Relaxed structures from a DFT study of Ir on Te's site in TeO2 (P41212)

They can include metastable forms and reference structures, such as a clean host or a free molecule. Learned potentials proposed many of the starting structures, and made any amorphous part.

A periodic cell (IrO32Te15, charge -5), relaxed in r2SCAN with forces of up to 0.12 eV/Å left:
48
Lattice="-9.6885 0 0 0 -9.6885 0 -4.8443 -4.8443 7.7035" pbc="T T T"
Te -9.66 -4.707 0.002
O -3.109 -6.073 0.494
O -7.827 -0.976 0.454
O -3.04 -1.186 0.598
O -8.146 -5.932 0.654
O -9.106 -3.489 1.349
O -4.177 -8.496 1.414
O -4.136 -3.611 1.375
Te -7.754 -7.376 1.84
O -9.399 -8.375 1.942
Te -2.48 -7.21 1.883
Te -7.413 -2.198 1.87
Te -2.482 -2.292 2.003
O -6.025 -5.558 2.289
O -10.855 -5.625 2.431
O -6.081 -10.317 2.463
O -11.029 -10.426 2.631
O -3.741 -11.479 3.322
O -8.51 -11.413 3.342
O -3.599 -6.575 3.301
O -8.413 -6.478 3.477
Te -4.975 -4.998 3.703
Te -4.938 -9.78 3.851
Te -9.776 -4.929 3.852
Te -9.844 -9.816 4.001
O -11.317 -3.565 4.229
O -6.634 -8.581 4.381
O -11.417 -8.437 4.402
O -6.571 -3.664 4.362
O -5.583 -6.181 5.076
O -5.476 -10.922 5.239
O -10.469 -6.006 5.277
O -10.402 -10.863 5.418
Te -7.136 -7.324 5.703
Te -7.042 -12.257 5.835
Te -12.054 -7.322 5.824
O -13.219 -4.558 5.755
Te -12.223 -12.602 5.869
O -13.339 -9.023 6.29
O -8.452 -8.98 6.329
O -8.331 -4.263 6.355
O -10.772 -12.987 7.051
O -6.028 -7.884 7.107
O -5.819 -12.673 7.248
O -10.915 -7.954 7.21
Te -9.551 -14.503 7.701
Ir -13.793 -13.796 7.701
Te -9.592 -9.593 7.702

A periodic cell (IrO32Te15, charge -4, atomic moments summing to 0.7 μB), relaxed in r2SCAN with forces of up to 0.19 eV/Å left:
48
Lattice="-9.6885 0 0 0 -9.6885 0 -4.8443 -4.8443 7.7035" pbc="T T T"
Te -9.642 -4.665 0.006
Te -4.701 -4.781 0.067
Ir -9.073 -8.967 0.222
O -7.901 -0.971 0.512
O -3.129 -5.993 0.629
O -3.023 -1.163 0.578
O -8.184 -5.882 0.675
O -4.188 -8.452 1.344
O -4.209 -3.543 1.399
O -9.12 -3.449 1.359
Te -7.819 -7.413 1.803
Te -7.449 -2.212 1.855
Te -2.523 -7.211 1.952
Te -2.494 -2.279 1.993
O -5.848 -5.653 2.111
O -9.397 -8.492 2.238
O -10.816 -5.614 2.373
O -6.108 -10.358 2.487
O -11.028 -10.44 2.594
O -3.735 -11.457 3.327
O -8.55 -11.42 3.304
O -3.554 -6.653 3.393
O -8.4 -6.381 3.435
Te -5.103 -4.915 3.633
Te -9.79 -4.987 3.839
O -6.641 -3.624 3.81
Te -4.967 -9.796 3.858
Te -9.839 -9.931 4.001
O -11.54 -3.722 4.199
O -6.627 -8.62 4.407
O -11.481 -8.537 4.395
O -5.763 -6.079 4.996
O -10.427 -6.077 5.248
O -10.491 -11.096 5.312
O -5.397 -10.949 5.277
Te -7.161 -7.356 5.722
Te -12.2 -12.557 5.776
Te -6.759 -12.49 5.844
Te -12.042 -7.394 5.771
O -13.413 -4.37 5.963
O -13.309 -9.024 6.304
O -8.369 -4.342 6.293
O -8.366 -9.018 6.425
O -10.884 -13.111 7.043
O -10.896 -7.952 7.149
O -5.956 -7.782 7.09
O -5.722 -12.482 7.528
Te -9.53 -14.512 7.684

A periodic cell (IrO64Te31, charge -4, atomic moments summing to 0.7 μB), relaxed in r2SCAN with forces of up to 0.17 eV/Å left:
96
Lattice="0 9.6885 -7.7035 9.6885 0 -7.7035 -9.6885 0 -7.7035" pbc="T T T"
O -1.367 8.949 -20.528
O 1.162 8.033 -19.864
Te 4.732 9.597 -19.251
Te -0.153 9.575 -19.245
O -1.684 5.912 -18.681
O 4.213 8.404 -17.897
O -0.457 3.54 -17.841
O -0.717 8.343 -17.812
Te -2.251 7.138 -17.341
Te 2.563 7.125 -17.348
O -3.593 5.493 -16.79
O 1.236 5.587 -16.791
O 3.694 6.588 -15.96
O -1.211 6.617 -15.863
O -0.867 2.105 -15.521
Te -4.721 4.979 -15.403
Te 0.12 4.978 -15.385
Ir 0.655 0.751 -15.233
O -7.854 8.736 -14.966
O -3.039 8.508 -14.936
O -3.141 3.729 -14.794
O 1.658 3.806 -14.777
O 1.74 8.506 -14.843
O 6.582 8.542 -14.809
O 0.603 6.147 -13.967
O 5.542 6.116 -14.037
O -4.251 6.171 -14.025
Te 1.932 2.293 -13.612
Te -7.4 7.556 -13.598
Te -2.539 2.556 -13.457
Te 2.276 7.317 -13.463
Te -2.533 7.373 -13.517
Te 7.14 7.386 -13.439
O 0.297 1.206 -13.237
O 3.758 4.162 -13.061
O -1.124 8.836 -13.144
O -6.076 4.122 -12.974
O -1.19 4.095 -13.001
O 3.634 8.925 -12.997
O -6.064 9.085 -12.985
O 6.071 3.041 -12.057
O -3.62 8.046 -12.125
O -3.638 3.131 -12.009
O 1.262 3.295 -11.993
O 5.981 7.806 -12.021
O 1.259 7.856 -12.007
Te -0.089 4.671 -11.566
Te 4.777 4.656 -11.63
Te 4.699 9.532 -11.576
Te -0.229 9.576 -11.618
Te -4.987 4.68 -11.508
O -6.488 1.176 -11.168
O -1.786 1.183 -11.053
O -6.641 6.021 -11.082
O -1.884 5.979 -11.1
O 3.159 6.009 -11.085
O 3.082 1.11 -11.034
O -0.871 8.427 -10.283
O 4.162 3.542 -10.204
O -5.555 3.616 -10.125
O -0.72 3.589 -10.145
O 4.115 8.454 -10.132
Te 2.618 2.308 -9.654
Te -2.355 7.099 -9.686
Te 2.542 7.127 -9.703
Te -7.306 1.998 -9.614
Te -2.304 2.285 -9.621
Te 7.78 2.106 -9.495
O 1.255 5.442 -9.203
O -3.553 0.628 -9.13
O -3.586 5.455 -9.096
O 6.206 0.622 -9.03
O 1.355 0.66 -9.038
O -5.984 1.583 -8.309
O -1.142 1.737 -8.256
O 3.762 1.776 -8.254
O -1.151 6.561 -8.323
O 3.624 6.574 -8.26
Te 0.125 5.017 -7.76
Te -4.683 0.084 -7.72
Te 0.184 0.105 -7.689
Te 5.012 0.121 -7.681
Te -4.703 4.91 -7.665
O -3.117 3.689 -7.16
O 1.762 3.706 -7.187
O 0.699 6.206 -6.427
O -4.136 1.227 -6.318
O 0.661 1.27 -6.29
O 5.467 1.263 -6.253
Te -2.519 2.502 -5.767
Te 2.332 2.567 -5.801
O -1.213 4.135 -5.245
O 1.213 3.077 -4.379
Te -0.07 4.696 -3.861
O -1.759 1.157 -3.781
O 1.228 0.457 -1.783

A periodic cell (IrO32Te15, charge +3, net moment 2 μB), relaxed in HSE06:
48
Lattice="-9.6885 0 0 0 -9.6885 0 -4.8443 -4.8443 7.7035" pbc="T T T"
Te -4.645 -9.51 0.017
Te -9.515 -4.707 0.027
Te -4.635 -4.737 0.054
O -8.311 -1.401 0.217
O -3.135 -6.035 0.548
O -3.196 -1.236 0.505
O -7.918 -6.026 0.586
O -9.043 -8.784 1.192
O -4.115 -8.44 1.47
O -8.989 -3.681 1.499
O -4.184 -3.649 1.487
Te -7.528 -2.216 1.81
Te -2.621 -7.108 2.016
Te -2.631 -2.277 1.966
Te -7.338 -7.011 2.072
O -11.08 -10.333 2.423
O -6.266 -10.311 2.392
O -11.062 -5.432 2.452
O -6.098 -5.618 2.651
O -8.637 -11.396 3.22
O -3.802 -11.452 3.341
O -8.688 -6.637 3.298
O -3.708 -6.584 3.476
Te -9.843 -9.791 3.69
Te -5.072 -9.888 3.801
Te -9.904 -4.974 3.829
Te -4.913 -4.918 3.967
O -11.418 -8.512 4.333
O -6.576 -3.689 4.271
O -11.312 -3.499 4.326
O -6.51 -8.343 4.413
O -5.634 -10.936 5.246
O -10.246 -10.815 5.245
O -10.574 -6.024 5.282
Te -11.702 -12.035 5.75
O -5.312 -5.753 5.666
Te -7.095 -12.368 5.752
Te -11.906 -7.485 5.792
Te -7.159 -7.493 5.931
O -13.052 -4.214 6.176
O -8.382 -8.986 6.325
O -13.259 -8.93 6.299
O -8.334 -4.245 6.3
O -5.869 -13.012 7.072
O -10.673 -12.676 7.155
O -10.814 -7.958 7.198
O -5.997 -8.035 7.3
Ir -14.259 -4.717 7.359

A periodic cell (IrO32Te15, charge +2, net moment 3 μB), relaxed in HSE06 with forces of up to 0.14 eV/Å left:
48
Lattice="-9.6885 0 0 0 -9.6885 0 -4.8443 -4.8443 7.7035" pbc="T T T"
Ir -9.561 -9.45 0.331
O -3.213 -1.142 0.438
O -3.12 -5.979 0.528
O -7.882 -5.884 0.543
O -8.173 -1.08 0.615
O -4.228 -8.378 1.381
O -4.133 -3.559 1.383
O -9.075 -3.519 1.414
O -9.011 -8.294 1.547
Te -2.649 -2.32 1.772
Te -2.62 -7.121 1.929
Te -7.503 -2.27 1.95
O -10.608 -10.184 2.036
Te -7.207 -6.874 1.963
O -6.097 -10.47 2.44
O -10.932 -5.596 2.434
O -5.995 -5.398 2.453
O -3.519 -11.357 3.284
O -8.512 -11.422 3.421
O -3.717 -6.587 3.358
O -8.38 -6.469 3.353
Te -9.777 -9.773 3.735
Te -5.033 -9.914 3.888
Te -9.866 -5.02 3.856
Te -4.923 -5.036 3.99
O -11.429 -8.617 4.294
O -6.611 -8.626 4.362
O -11.559 -3.855 4.428
O -6.576 -3.815 4.469
O -10.461 -11.013 5.001
O -10.31 -6.229 5.213
O -5.468 -11.106 5.271
O -5.507 -6.225 5.296
Te -11.901 -12.172 5.635
Te -11.926 -7.473 5.718
Te -7.138 -7.473 5.74
Te -7.087 -12.425 5.885
O -8.489 -9.054 6.224
O -8.531 -4.14 6.242
O -13.312 -8.967 6.262
O -13.589 -4.21 6.521
O -10.905 -12.742 7.104
O -10.875 -7.999 7.177
O -6.107 -8.028 7.214
O -6.215 -13.187 7.457
Te -9.608 -14.351 7.696
Te -9.535 -9.55 7.678
Te -14.381 -9.507 7.702

A periodic cell (IrO32Te15, charge +1, net moment 2 μB), relaxed in HSE06 with forces of up to 0.33 eV/Å left:
48
Lattice="-9.6885 0 0 0 -9.6885 0 -4.8443 -4.8443 7.7035" pbc="T T T"
Te -9.529 -4.681 0.001
Te -4.695 -4.721 0.001
Ir -9.527 -9.407 0.314
O -7.895 -5.917 0.533
O -3.22 -1.16 0.451
O -3.127 -5.962 0.553
O -8.079 -1.032 0.631
O -4.213 -8.38 1.362
O -4.159 -3.559 1.413
O -9.05 -3.53 1.403
O -9.148 -8.189 1.616
Te -2.653 -2.325 1.789
Te -2.591 -7.132 1.921
Te -7.312 -6.977 1.95
Te -7.486 -2.245 1.937
O -10.62 -10.214 2.049
O -10.914 -5.588 2.427
O -6.023 -5.484 2.441
O -6.076 -10.459 2.458
O -3.512 -11.354 3.3
O -8.521 -11.424 3.405
O -3.684 -6.598 3.353
O -8.385 -6.466 3.39
Te -9.787 -9.783 3.711
Te -5.032 -9.883 3.9
Te -9.853 -5.018 3.852
Te -4.966 -5.068 3.961
O -11.431 -8.597 4.289
O -6.645 -8.667 4.378
O -11.553 -3.845 4.399
O -6.565 -3.818 4.476
O -10.491 -11.007 5.005
O -5.53 -6.297 5.237
O -10.324 -6.204 5.22
O -5.446 -11.077 5.276
Te -11.921 -12.192 5.629
Te -11.926 -7.471 5.722
Te -7.142 -7.484 5.752
Te -7.073 -12.398 5.891
O -8.474 -9.069 6.269
O -13.295 -8.98 6.269
O -8.493 -4.167 6.257
O -13.628 -4.256 6.455
O -10.89 -12.758 7.083
O -10.86 -8.001 7.165
O -6.086 -8.029 7.205
O -6.135 -12.941 7.437
Te -9.604 -14.354 7.688

A periodic cell (IrO32Te15, net moment 1 μB), relaxed in HSE06 with forces of up to 0.19 eV/Å left:
48
Lattice="-9.6885 0 0 0 -9.6885 0 -4.8443 -4.8443 7.7035" pbc="T T T"
Te -9.542 -4.697 0.014
Te -4.686 -4.702 0.028
Ir -9.511 -9.417 0.228
O -3.169 -1.14 0.415
O -7.984 -5.982 0.527
O -3.124 -5.987 0.556
O -8.083 -1.077 0.575
O -4.197 -8.399 1.39
O -9.027 -3.561 1.413
O -4.099 -3.53 1.39
O -9.073 -8.283 1.715
Te -2.565 -2.253 1.78
Te -7.448 -7.095 1.945
Te -2.583 -7.135 1.941
Te -7.469 -2.239 1.898
O -10.647 -10.21 2.013
O -6.067 -10.419 2.44
O -10.907 -5.591 2.434
O -6.038 -5.488 2.446
O -3.513 -11.297 3.247
O -8.503 -11.423 3.366
O -3.674 -6.597 3.364
O -8.411 -6.463 3.42
Te -9.813 -9.83 3.723
Te -4.998 -9.869 3.874
Te -4.988 -5.055 3.923
Te -9.877 -5.007 3.882
O -11.461 -8.562 4.303
O -6.626 -8.649 4.4
O -11.607 -3.895 4.41
O -6.586 -3.795 4.483
O -10.556 -11.067 4.926
O -5.42 -11.086 5.234
O -10.334 -6.185 5.261
O -5.525 -6.239 5.276
Te -12.046 -12.317 5.707
Te -11.959 -7.46 5.738
Te -7.131 -7.458 5.757
Te -7.048 -12.358 5.889
O -13.317 -8.984 6.283
O -8.478 -9.049 6.284
O -8.486 -4.115 6.285
O -13.45 -4.17 6.403
O -10.902 -12.785 7.118
O -10.894 -8.001 7.185
O -6.097 -8.001 7.228
O -6.053 -12.899 7.411
Te -9.594 -14.348 7.697

A periodic cell (IrO32Te15, charge -1), relaxed in HSE06 with forces of up to 0.12 eV/Å left:
48
Lattice="-9.6885 0 0 0 -9.6885 0 -4.8443 -4.8443 7.7035" pbc="T T T"
Te -4.724 -9.516 0.008
Te -9.497 -4.701 0.023
Te -4.64 -4.682 0.043
Ir -9.511 -9.469 0.24
O -3.089 -1.137 0.42
O -7.946 -5.973 0.538
O -3.091 -5.992 0.565
O -7.981 -1.076 0.553
O -4.147 -8.411 1.399
O -8.981 -3.559 1.413
O -4.052 -3.517 1.393
O -9.07 -8.246 1.673
Te -2.478 -2.207 1.814
Te -2.537 -7.14 1.947
Te -7.414 -2.232 1.887
Te -7.47 -7.135 1.953
O -10.678 -10.244 2.091
O -10.876 -5.575 2.444
O -6.032 -10.394 2.465
O -6 -5.504 2.48
O -8.463 -11.43 3.35
O -3.496 -11.288 3.254
O -3.627 -6.603 3.373
O -8.403 -6.461 3.433
Te -9.772 -9.852 3.768
Te -4.94 -9.857 3.884
Te -9.853 -4.981 3.895
Te -4.949 -5.032 3.934
O -11.417 -8.529 4.324
O -6.564 -8.611 4.421
O -11.555 -3.868 4.405
O -6.556 -3.792 4.481
O -10.473 -11.031 4.988
O -5.38 -11.062 5.246
O -10.308 -6.152 5.285
O -5.467 -6.198 5.325
Te -12.129 -12.438 5.801
Te -11.927 -7.437 5.752
Te -7.077 -7.432 5.782
Te -7.024 -12.357 5.895
O -13.278 -8.976 6.295
O -8.417 -9.022 6.306
O -13.409 -4.139 6.301
O -8.501 -4.096 6.279
O -10.923 -12.865 7.195
O -10.852 -7.987 7.189
O -6.037 -7.984 7.242
O -6.081 -12.922 7.402

A periodic cell (IrO32Te15, charge -2, net moment 1 μB), relaxed in HSE06 with forces of up to 0.14 eV/Å left:
48
Lattice="-9.6885 0 0 0 -9.6885 0 -4.8443 -4.8443 7.7035" pbc="T T T"
Te -4.705 -4.703 0.008
Te -9.604 -4.628 0
O -3.116 -6.05 0.525
O -7.928 -0.966 0.489
O -3.086 -1.176 0.566
O -8.205 -5.983 0.665
O -4.158 -8.444 1.416
O -4.151 -3.607 1.406
O -9.055 -3.451 1.355
O -9.35 -8.494 1.883
Te -7.779 -7.346 1.885
Te -2.543 -7.171 1.911
Te -7.486 -2.132 1.865
Te -2.54 -2.26 1.987
O -6.112 -10.311 2.433
O -10.865 -5.592 2.404
O -6.076 -5.619 2.384
O -11.088 -10.403 2.596
O -3.768 -11.465 3.326
O -8.553 -11.384 3.331
O -3.606 -6.62 3.334
O -8.503 -6.564 3.479
Te -4.988 -9.805 3.83
Te -4.999 -5.06 3.755
Te -9.8 -5.01 3.831
Te -9.894 -9.851 3.938
O -11.355 -3.599 4.168
O -6.623 -8.591 4.363
O -11.445 -8.447 4.392
O -6.513 -3.682 4.4
O -5.548 -6.219 5.139
O -5.486 -10.91 5.243
O -10.466 -10.942 5.327
O -10.418 -5.996 5.295
Te -12.064 -12.498 5.729
Te -7.092 -7.369 5.714
Te -6.951 -12.286 5.847
Te -12.007 -7.38 5.813
O -13.179 -4.452 5.88
O -13.27 -8.987 6.321
O -8.434 -8.993 6.329
O -8.231 -4.187 6.399
O -10.801 -12.99 7.035
O -6.011 -7.902 7.137
O -5.696 -12.623 7.207
O -10.875 -7.938 7.198
Te -9.465 -14.428 7.697
Ir -13.916 -13.894 7.669

A periodic cell (IrO32Te15, charge -3), relaxed in HSE06 with forces of up to 0.14 eV/Å left:
48
Lattice="-9.6885 0 0 0 -9.6885 0 -4.8443 -4.8443 7.7035" pbc="T T T"
Ir -9.012 -9.014 0
Te -4.708 -4.709 0
Te -9.613 -4.61 0
O -3.108 -6.045 0.512
O -7.834 -0.958 0.478
O -3.032 -1.166 0.59
O -8.199 -5.922 0.661
O -9.066 -3.404 1.33
O -4.131 -8.451 1.4
O -4.128 -3.589 1.374
Te -7.835 -7.359 1.836
O -9.442 -8.39 1.906
Te -2.518 -7.163 1.896
Te -7.459 -2.13 1.87
Te -2.519 -2.261 2.015
O -6.033 -5.592 2.313
O -6.092 -10.312 2.447
O -10.86 -5.569 2.398
O -11.082 -10.414 2.642
O -3.784 -11.471 3.32
O -8.529 -11.368 3.327
O -3.592 -6.606 3.316
O -8.48 -6.509 3.469
Te -4.992 -5.047 3.714
Te -4.973 -9.817 3.852
Te -9.82 -4.977 3.852
Te -9.894 -9.835 3.99
O -11.351 -3.63 4.232
O -6.625 -8.624 4.382
O -11.449 -8.432 4.389
O -6.523 -3.68 4.375
O -5.571 -6.231 5.066
O -5.468 -10.932 5.258
O -10.413 -6.012 5.308
O -10.439 -10.874 5.393
Te -7.104 -7.361 5.689
Te -6.971 -12.302 5.835
Te -12.007 -7.359 5.81
O -13.228 -4.595 5.8
Te -12.198 -12.677 5.865
O -13.292 -8.974 6.306
O -8.43 -8.973 6.332
O -8.245 -4.221 6.375
O -10.764 -13.04 7.043
O -6.008 -7.874 7.113
O -5.799 -12.676 7.227
O -10.886 -7.951 7.192
Te -9.454 -14.456 7.702

A periodic cell (IrO32Te15, charge -4, net moment 1 μB), relaxed in HSE06 with forces of up to 0.10 eV/Å left:
48
Lattice="-9.6885 0 0 0 -9.6885 0 -4.8443 -4.8443 7.7035" pbc="T T T"
Ir -9.01 -9.01 0.001
Te -4.715 -4.715 0
Te -9.636 -4.641 0.004
O -3.118 -6.055 0.506
O -7.834 -0.953 0.483
O -3.026 -1.183 0.596
O -8.202 -5.942 0.653
O -9.059 -3.422 1.324
O -4.143 -8.478 1.403
O -4.125 -3.597 1.377
Te -7.824 -7.368 1.839
O -9.437 -8.382 1.906
Te -2.51 -7.175 1.895
Te -7.446 -2.143 1.866
Te -2.506 -2.266 2.017
O -6.022 -5.566 2.303
O -10.862 -5.599 2.425
O -6.083 -10.32 2.458
O -11.056 -10.424 2.64
O -3.76 -11.467 3.329
O -8.524 -11.369 3.322
O -3.603 -6.603 3.314
O -8.45 -6.496 3.461
Te -4.982 -5.035 3.708
Te -4.956 -9.8 3.852
Te -9.788 -4.946 3.851
Te -9.881 -9.826 3.996
O -11.339 -3.603 4.242
O -6.621 -8.602 4.374
O -11.447 -8.445 4.391
O -6.524 -3.677 4.382
O -5.581 -6.207 5.067
O -5.476 -10.925 5.247
O -10.443 -6.015 5.28
O -10.411 -10.864 5.402
Te -7.11 -7.349 5.687
Te -6.987 -12.288 5.839
Te -12.018 -7.353 5.811
O -13.222 -4.59 5.8
Te -12.209 -12.665 5.862
O -13.32 -8.987 6.302
O -8.439 -8.971 6.328
O -8.265 -4.214 6.38
O -10.785 -13.044 7.051
O -6.025 -7.869 7.107
O -5.796 -12.678 7.22
O -10.897 -7.961 7.198
Te -9.485 -14.48 7.699

A periodic cell (IrO32Te15, charge -5), relaxed in HSE06:
48
Lattice="-9.6885 0 0 0 -9.6885 0 -4.8443 -4.8443 7.7035" pbc="T T T"
Te -4.631 -9.647 0.006
Te -4.67 -4.807 0.107
Ir -9.081 -8.947 0.184
O -7.943 -0.921 0.525
O -3.03 -1.194 0.613
O -8.203 -5.859 0.691
O -3.124 -5.948 0.692
O -9.143 -3.425 1.336
O -4.142 -8.467 1.372
O -4.228 -3.543 1.419
Te -7.861 -7.413 1.775
Te -7.495 -2.193 1.826
Te -2.497 -7.153 2.008
Te -2.521 -2.289 2.026
O -5.767 -5.759 2.063
O -9.455 -8.436 2.155
O -10.788 -5.577 2.379
O -6.102 -10.369 2.505
O -11.053 -10.466 2.635
O -3.749 -11.459 3.339
O -8.582 -11.398 3.268
O -3.481 -6.597 3.447
O -8.433 -6.423 3.432
O -6.924 -3.8 3.501
Te -5.341 -4.839 3.617
Te -9.739 -5.001 3.832
Te -4.987 -9.795 3.868
Te -9.848 -9.94 4.008
O -11.459 -3.681 4.201
O -6.644 -8.66 4.424
O -11.453 -8.537 4.406
O -5.857 -6.127 4.93
O -10.409 -6.068 5.23
O -10.468 -11.041 5.34
O -5.345 -10.929 5.287
Te -7.182 -7.388 5.715
Te -12.166 -12.626 5.786
Te -12.006 -7.374 5.756
Te -6.64 -12.537 5.892
O -13.269 -4.467 5.987
O -13.311 -8.98 6.318
O -8.291 -4.375 6.351
O -8.37 -9.029 6.451
O -10.822 -13.089 7.046
O -10.889 -7.943 7.125
O -5.967 -7.778 7.065
O -5.719 -12.392 7.593
Te -14.483 -9.486 7.693

A periodic cell (IrO32Te15, charge -1, net moment 2 μB), relaxed in HSE06 with forces of up to 0.21 eV/Å left:
48
Lattice="-9.6885 0 0 0 -9.6885 0 -4.8443 -4.8443 7.7035" pbc="T T T"
Te -9.557 -4.666 0.003
Te -4.7 -4.701 0.001
O -3.112 -6.031 0.513
O -3.145 -1.19 0.537
O -7.877 -0.967 0.46
O -8.096 -6.038 0.639
O -9.01 -3.483 1.348
O -4.165 -8.42 1.407
O -4.161 -3.615 1.416
O -9.172 -8.486 1.768
Te -7.462 -2.142 1.849
Te -2.558 -7.152 1.91
Te -7.533 -7.187 2.004
Te -2.571 -2.263 1.955
O -6.105 -10.326 2.44
O -10.867 -5.577 2.413
O -11.092 -10.369 2.521
O -6.137 -5.622 2.454
O -3.751 -11.466 3.333
O -8.576 -11.373 3.277
O -3.632 -6.6 3.327
O -8.492 -6.567 3.498
Te -4.989 -9.822 3.847
Te -5.008 -5.052 3.843
Te -9.827 -4.986 3.848
Te -9.896 -9.842 3.853
O -11.404 -3.624 4.198
O -6.626 -8.582 4.364
O -11.438 -8.468 4.381
O -6.528 -3.72 4.426
O -5.529 -6.24 5.188
O -10.464 -10.968 5.254
O -5.493 -10.933 5.256
O -10.427 -6.007 5.291
Te -12.009 -12.352 5.696
Te -11.994 -7.401 5.803
Te -7.102 -7.409 5.756
Te -6.978 -12.301 5.859
O -13.324 -4.326 5.934
O -13.244 -9.013 6.311
O -8.444 -9.009 6.301
O -8.301 -4.169 6.374
O -10.866 -12.932 7.057
O -5.779 -12.691 7.238
O -6.016 -7.983 7.162
O -10.859 -7.943 7.193
Te -9.501 -14.406 7.701
Ir -13.983 -13.986 7.693

A periodic cell (IrO32Te15, charge +3, net moment 2 μB), relaxed in DD-RSH-CAM with forces of up to 0.19 eV/Å left:
48
Lattice="-9.6885 0 0 0 -9.6885 0 -4.8443 -4.8443 7.7035" pbc="T T T"
Te -4.62 -9.49 0.005
Te -4.679 -4.636 0.054
O -8.391 -1.396 0.241
O -3.159 -1.194 0.52
O -7.882 -6.063 0.605
O -3.183 -5.944 0.585
O -9.107 -8.766 1.164
O -4.093 -8.42 1.415
O -8.842 -3.719 1.436
O -4.193 -3.552 1.458
Te -7.678 -2.192 1.776
Te -2.643 -7.02 1.992
Te -2.652 -2.235 1.967
Te -7.307 -6.999 2.091
O -6.238 -10.446 2.375
O -11.142 -10.322 2.486
O -11.066 -5.463 2.529
O -6.138 -5.6 2.69
O -8.719 -11.373 3.17
O -3.8 -11.411 3.347
O -8.661 -6.664 3.281
O -3.773 -6.541 3.405
Te -9.94 -9.718 3.732
Te -5.099 -9.95 3.808
Te -9.876 -5.023 3.869
Te -4.919 -4.921 3.958
O -6.566 -3.674 4.278
O -11.404 -8.524 4.38
O -6.473 -8.428 4.438
O -11.28 -3.544 4.392
O -5.638 -10.946 5.241
O -10.238 -10.814 5.234
O -10.444 -6.096 5.268
O -5.305 -5.729 5.63
Te -7.129 -12.409 5.748
Te -11.64 -12.041 5.75
Te -11.925 -7.428 5.79
Te -7.105 -7.55 5.938
O -13.179 -9.088 6.307
O -13.071 -4.165 6.276
O -8.324 -4.238 6.286
O -8.393 -8.935 6.354
O -5.922 -12.99 7.051
O -10.615 -12.692 7.127
O -5.914 -8.11 7.239
O -10.839 -7.931 7.205
Ir -4.631 -4.703 7.336
Te -14.271 -9.628 7.674

A periodic cell (IrO32Te15, charge +2, net moment 3 μB), relaxed in DD-RSH-CAM with forces of up to 0.28 eV/Å left:
48
Lattice="-9.6885 0 0 0 -9.6885 0 -4.8443 -4.8443 7.7035" pbc="T T T"
Te -9.511 -4.639 0
Ir -9.577 -9.459 0.355
O -3.238 -1.106 0.47
O -3.13 -5.939 0.565
O -7.876 -5.844 0.573
O -8.177 -1.081 0.649
O -4.22 -8.339 1.344
O -4.133 -3.535 1.35
O -9.071 -3.509 1.401
O -9.02 -8.27 1.487
Te -2.692 -2.303 1.767
Te -2.643 -7.095 1.926
Te -7.208 -6.827 1.967
Te -7.533 -2.252 1.952
O -10.618 -10.158 2.058
O -6.124 -10.489 2.478
O -10.958 -5.608 2.463
O -6.01 -5.396 2.484
O -3.551 -11.367 3.264
O -3.743 -6.572 3.329
O -8.402 -6.457 3.321
O -8.546 -11.409 3.396
Te -9.784 -9.783 3.725
Te -5.059 -9.948 3.898
Te -9.882 -5.04 3.851
Te -4.937 -5.061 3.999
O -11.409 -8.643 4.314
O -6.596 -8.659 4.395
O -11.532 -3.858 4.445
O -6.556 -3.857 4.514
O -10.466 -11.025 4.96
O -10.324 -6.249 5.177
O -5.481 -11.139 5.252
O -5.513 -6.261 5.262
Te -11.858 -12.168 5.616
Te -11.897 -7.5 5.711
Te -7.112 -7.507 5.744
Te -7.077 -12.461 5.897
O -13.274 -8.959 6.295
O -8.441 -9.05 6.261
O -8.53 -4.141 6.252
O -13.587 -4.228 6.569
O -10.879 -12.729 7.07
O -10.827 -8.019 7.128
O -6.062 -8.026 7.19
O -6.234 -13.197 7.438
Te -9.598 -14.318 7.692
Te -9.513 -9.536 7.672

A periodic cell (IrO32Te15, charge +1, net moment 2 μB), relaxed in DD-RSH-CAM with forces of up to 0.12 eV/Å left:
48
Lattice="-9.6885 0 0 0 -9.6885 0 -4.8443 -4.8443 7.7035" pbc="T T T"
Te -9.511 -4.651 0.004
Te -4.675 -4.702 0.004
Ir -9.565 -9.429 0.313
O -3.239 -1.118 0.493
O -7.922 -5.879 0.563
O -3.135 -5.931 0.589
O -8.063 -0.978 0.69
O -4.216 -8.337 1.34
O -9.046 -3.482 1.362
O -4.148 -3.527 1.379
O -9.059 -8.221 1.587
Te -2.677 -2.303 1.787
Te -2.617 -7.109 1.927
Te -7.349 -6.972 1.929
Te -7.506 -2.212 1.934
O -10.633 -10.172 2.055
O -10.926 -5.606 2.447
O -6.07 -10.498 2.502
O -6.065 -5.486 2.475
O -3.514 -11.357 3.293
O -3.705 -6.579 3.332
O -8.545 -11.389 3.376
O -8.424 -6.489 3.355
Te -9.782 -9.781 3.686
Te -9.857 -5.058 3.847
Te -5.044 -9.918 3.924
Te -4.998 -5.096 3.951
O -11.422 -8.608 4.311
O -6.626 -8.713 4.414
O -11.516 -3.85 4.395
O -6.55 -3.855 4.541
O -10.497 -11.009 4.941
O -5.55 -6.328 5.204
O -10.34 -6.222 5.197
O -5.457 -11.122 5.268
Te -11.867 -12.186 5.584
Te -11.909 -7.494 5.718
Te -7.122 -7.514 5.744
Te -7.055 -12.418 5.908
O -8.45 -9.063 6.299
O -13.281 -8.975 6.288
O -8.475 -4.155 6.292
O -13.656 -4.31 6.49
O -10.864 -12.75 7.03
O -10.838 -8.028 7.131
O -6.07 -8.017 7.182
O -6.139 -12.956 7.449
Te -9.59 -14.317 7.692
